First-principles data

## orthorhombic InYAl<sub>2</sub>N<sub>4</sub> (space group Pmm2, No. 25), constrained to the InScAl<sub>2</sub>N<sub>4</sub> lattice
PBE results
nearest-neighbor distance averaged over all atoms: 1.956 Å
⟨d<sub>NN</sub>⟩ (Y site, 5-fold coordination): 2.231 Å

## body-centered cubic elemental tantalum
MS2 results
volume per atom: 17.6 Å^3/atom
experiment: volume = 18.06 Å³/atom (diffraction)

## Cu3VO4 (space group I-42m), at 4 GPa
PBE results
lattice parameter along the a axis: 4.546 Å
c-axis length: 8.946 Å
crystal density: 5.489 g cm⁻³
nearest-neighbor distance averaged over all atoms: 1.868 Å

## tetragonal BaCrSb<sub>2</sub> (space group I4/mmm, No. 139), uniaxial [001] strain of -2.25%
PBEsol results
volume per atom: 28.3 Å^3/atom

## C15 ScAl2 (space group Fd-3m), +1.5% biaxial strain in the (001) plane
PBEsol results
crystal density: 3.008 g cm⁻³
nearest-neighbor distance averaged over all atoms: 2.821 Å
distance from scandium to the closest atom in its first coordination shell: 3.115 Å
first-shell Sc bond distance (max.): 3.286 Å
strain perpendicular to the (001) plane: -0.570 %
experiment: unstrained ScAl2 (Fd-3m): density = 3.017 g/cm³ (X-ray density)

## monoclinic GaAl<sub>6</sub>NAs<sub>6</sub> (space group Cm, No. 8)
PBEsol results
volume per atom: 20.5 Å^3/atom

## fcc metallic silver
r2SCAN results
Fermi-level density of states: 0.252 states/eV per atom
average electron speed at the Fermi level: 15.00 10⁵ m/s

## trigonal Na<sub>2</sub>InClBr<sub>2</sub> (space group P3m1, No. 156)
PBE results
effective mass of electrons: 0.84 mₑ

## rhombohedral InGa<sub>2</sub>Al<sub>2</sub>N<sub>5</sub> (space group R3m, No. 160), ε<sub>biax</sub> = -0.8% in the (11-20) plane
r2SCAN results
lattice parameter along the a axis: 3.194 Å
c-axis length: 39.42 Å
crystal density: 5.376 g cm⁻³
nearest-neighbor distance averaged over all atoms: 1.922 Å
distance from aluminum to the closest atom in its first coordination shell: 1.846 Å
first-shell Al bond distance (max.): 1.946 Å

## trigonal In<sub>3</sub>P<sub>2</sub>As (space group P3m1, No. 156)
GFN1-xTB (tight binding) results
bulk modulus K: 62 GPa

## Cs4InNbBr12 (space group R-3m), +0.8% uniaxial strain along [11-20]
PBE results
strain energy per atom: 0.043 meV per atom
uniaxial stress (+ tensile, − compressive): 0.066 GPa

## monoclinic TiRuNi<sub>2</sub>Si<sub>8</sub> (space group P2/m, No. 10), external pressure of 6 GPa
r2SCAN results
lattice parameter along the a axis: 6.167 Å
b: 3.728 Å
c-axis length: 7.420 Å
crystal density: 4.949 g cm⁻³
nearest-neighbor distance averaged over all atoms: 2.314 Å
distance from ruthenium to the closest atom in its first coordination shell: 2.452 Å

## orthorhombic ordered W<sub>0.6</sub>Mo<sub>0.4</sub> (space group Fmmm, No. 69), ε<sub>biax</sub> = -3.6% in the (100) plane
EAM (force field) results
strain energy per atom: 69.76 meV per atom
mean in-plane stress σ<sub>∥</sub> (positive = tensile): -19.30 GPa

## trigonal Pt<sub>3</sub>S<sub>2</sub>Se<sub>4</sub> (space group P3m1, No. 156), ε<sub>biax</sub> = +1% in the (0001) plane
PBE+D3(BJ) results
remark: doubtful
average DOS within approximately ±0.2 eV of the Fermi level: 0.189 states/eV per atom

## trigonal InGaAlP<sub>3</sub> (space group P3m1, No. 156)
LAK results
orientationally averaged effective hole mass (harmonic average): 0.329 mₑ

## MnFeCo3Pd3 (space group Pmmm), on the lattice of MnFeCo3Ni3
LDA results
remark: doubtful
net magnetic moment μ: 0.73 μ_B/atom